Computed values

MgCd₂ZnTe₄ in I4̄ by HSE06 -> cell volume per atom 33.4 Å^3/atom
α-zinc chloride, (110)-oriented surface by r2SCAN+rVV10 -> E_surf 0.40 J m⁻²
quadruple perovskite SrCu₃Sn₄O₁₂ by r2SCAN+U+rVV10 -> formation enthalpy -1.79 eV/atom
Rb₅TbO₄ in Pmmn by G0W0 with the Bethe-Salpeter equation (from r2SCAN) (remark: 4f levels left out) -> theoretical G0W0+BSE optical gap 3.16 eV, lowest direct exciton energy (G0W0+BSE) 3.16 eV, theoretical E_b of the optical-gap exciton 0.62 eV
Nd₃Rh₃Si in C2/m by anisotropic Eliashberg theory in r2SCAN -> anisotropic Eliashberg T_c (r2SCAN) 0.3 K
cristobalite-type boron phosphate by r2SCAN0, of the electrons alone, at long wavelengths -> birefringence 0.005, refractive index 1.556; vs measured: size of the birefringence 0.0052 (at 1014 nm), refractive index 1.597 (high-cristobalite type, at 589 nm, mean index)
CaAu₂Si in Cmcm by r2SCAN -> formation enthalpy -0.59 eV/atom
V2Ga5 in P4/mbm by r2SCAN -> theoretical bandgap 0.00 eV; vs measured: band gap 0 eV (Mn2Hg5 type, a metal, no gap)
Ag2GaAlS4 in I-4 by BSE on r2SCAN -> linear dichroism in S K-edge XAS 0.05 Mb, BSE core-exciton binding energy of the first S K-edge peak -1.5 eV
Li₃NiFe₄O₈ in P4̄m2 by r2SCAN+U -> net magnetization 0.00 μB per atom
FeSb₂O₆ in P4₂/mnm by Meep, on r2SCAN -> wire-grid ER (248 nm) 12.3 dB, transmittance of the wire-grid polarizer at 248 nm 62 %
BaAlBO4 in Cm by HSE06 -> theoretical E_g (direct) 6.11 eV, theoretical energy gap including spin-orbit interaction 6.07 eV, theoretical density 4.20 g/cm3, formation energy ΔE_cp relative to the most competing phases 24 meV per atom
GdPdBi in F-43m by r2SCAN -> theoretical density 10.31 g/cm3, formation energy ΔE_cp relative to the most competing phases -138 meV per atom, cohesive energy (E_coh) 4.49 eV/atom
La2O(CN2)2 in C2/c by r2SCAN+rVV10 -> cell volume per atom 13.7 Å^3/atom; vs measured: volume 13.86 Å³/atom (diffraction)
ZrAsS in Immm by r2SCAN+rVV10 -> mean free path above which phonons carry half of the heat at 300 K (Boltzmann transport, r²SCAN) 46.8 nm, four-phonon contribution to the total scattering rate of heat-carrying phonons at 300 K (BTE, r2SCAN) 5.8 %
HfGeTe in P4/nmm, (001)-oriented surface by r2SCAN+rVV10 -> E_surf 0.30 J m⁻²